First-principles data

formula, symmetry, case, measured, theory, remark, result
tetragonal La₃Ni₂O₆, I4/mmm, -, "a = 3.969, c = 19.315 Å (298 K, diffraction)", r²SCAN, -, a 3.932 Å; unit-cell edge length c 19.50 Å; crystallographic density Dx 6.939 g/cm3; mean nearest-neighbour distance 2.160 Å; shortest Ni–neighbor distance in the first coordination shell 1.966 Å; maximum first-shell bond length around nickel 1.966 Å
C11b Zr₂Pd, -, -, volume 19.87 Å³/atom (diffraction), MACE-MPA-0 (machine-learned potential), -, average volume per atom 20.0 Å³ per atom
C6H14F2N2O10Sn2, P-1, -, -, rev-vdW-DF2, doubtful, directionally averaged hole effective mass (harmonic mean) 2.720 m₀
tetragonal Li₂EuGeS₄, I4̄2m, +0.75% biaxial strain in the (100) plane, "unstrained Li2EuGeS4 (tetragonal, I-42m): band gap 2.54 eV", HSE, -, calculated energy gap 1.68 eV
monoclinic Nb₂VN₃, Cm, +2.4% uniaxial strain along [100], -, r²SCAN, -, a 12.29 Å; unit cell dimension b 2.902 Å; unit-cell edge length c 7.391 Å; crystallographic density Dx 7.616 g/cm3; mean nearest-neighbour distance 2.129 Å; shortest N–neighbor distance in the first coordination shell 2.073 Å
orthorhombic TaWCo₃Al₃, Pmm2, -, -, GGA-PBEsol, -, average volume per atom 13.2 Å³ per atom
monoclinic PdHCl₆, C2/m, -, -, vdW-DF, -, average DOS within approximately ±0.2 eV of the Fermi level 1.453 states/eV per atom
rhombohedral KSmSe₂, R3̄m, +1% uniaxial strain along [11-20], -, GGA-PBEsol, -, average volume per atom 29.7 Å³ per atom